Computed values

compound & symmetry & case & observed & theory & remark & V/N [Å³/atom] \\
\hline
ordered Ge1.5Si1.5N4 & #174 & - & - & PBEsol & - & 11 \\
rock-salt silver monofluoride & - & under uniaxial strain of +2.4% in the [001] direction & unstrained AgF (Fm-3m): volume = 14.89 Å³/atom (diffraction) & optB88-vdW & - & 16 \\
GeVCSn & #160 & under an applied pressure of 4 GPa & - & LDA & - & 16 \\
GeSi2O6 & #5 & +1% (001) biaxial strain & - & rigid-ion Morse (force field) & - & 14 \\
Cd5HgS3Se3 & #8 & +1% (001) biaxial strain & - & Stillinger-Weber (force field) & - & 27 \\
Ta4VC5 & R-3m & - & - & PBE & - & 11 \\
Mn2NF2Cl & #47 & - & - & SevenNet-0 (machine-learned potential) & not the ground state & 14 \\
fcc platinum & - & - & volume = 15.08 Å³/atom (diffraction) & GFN1-xTB (tight binding) & - & 17 \\
ordered Ta0.5Nb0.5W & #216 & under an applied pressure of 12 GPa & - & r2SCAN & - & 16 \\
1T-hafnium(IV) selenide & - & under uniaxial strain of -0.5% in the [11-20] direction & - & PET-OMat-S+D3(BJ) (machine-learned potential) & - & 24 \\
Sr2ZrTiO6 & #25 & - & - & PBEsol & - & 13 \\
stannite CZSiS & - & - & Cu2ZnSiS4 (Pmn21): volume = 18.26 Å³/atom (296 K, diffraction) & LDA & - & 17 \\
BaSrHf2O6 & #225 & -0.5% (111) biaxial strain & - & PET-MAD-S 1.6 (machine-learned potential) & - & 14 \\
B2 ruthenium monoaluminide & - & - & volume = 13.39 Å³/atom (diffraction) & r2SCAN & - & 13 \\
CrSnS4 & #65 & - & - & PBE & - & 21 \\
ordered Ta0.5Nb0.5Co3 & #123 & +1.2% (100) biaxial strain & - & SevenNet-0 (machine-learned potential) & - & 12 \\